DFT-PBEsol gives a (100)-oriented film of SbSn (around 15 Å in thickness) a work function of 4.3 eV.

PW91 gives a palladium-for-rhodium substitution in Al2RhRu in #123 (1 out of 8) (remark: doubtful) an electronic density of states near the Fermi level (within about 0.4 eV) of 0.350 states/eV per atom.

MACE-MPA-0 (machine-learned potential) gives the GaInS3 (010) surface in #8 (film thickness 7.7 Å) a surface energy of 0.2 J/m^2.

rVV10 gives Lu2O2S in #46 a calculated bandgap of 2.1 eV. As measured, Lu2O2S (P-3m1) has a band gap of 4.48 eV (powder, diffuse reflectance).

DFT-PBEsol predicts that In2N5Sc3 in #12 (remark: doubtful) has a harmonic average of the effective mass of holes over crystal directions of 0.772 m0.

PET-MAD-S 1.6 (machine-learned potential) predicts that MgO2Zn in #115 has a B_0 of 134 GPa.

DFT-PBE gives a (110)-oriented film of CHf (approx. thickness 10 Å, Nb instead of the outermost Hf) a work function of 4.3 eV.

DFT-PBEsol predicts that Ag2CO3 in #11 has a cell volume per atom of 12 A^3/atom. When it is measured, the volume is 12.57 Å³/atom (diffraction).

DFT (LDA) gives a two-dimensional structure of In2SeTe in #186 (number of layers: 3) an energy of cleavage of 0.2 J/m^2.

DFT-PBE predicts that the GeO4Zr (010) surface in #65 (film thickness 6.7 Å) has an ionization potential of 7.4 eV.

DFT-PBE gives InAl5As6 in P-3m1 a lattice parameter a of 3.836 Å and a c lattice constant of 18.43 Å.

DFT-r2SCAN predicts that Na4Li2MnBrCl7 in P42/mmc (middle pair) has a net μ_spin per cell of 10 μB and a largest local magnetic moment (spin contribution) of 4.467 μB.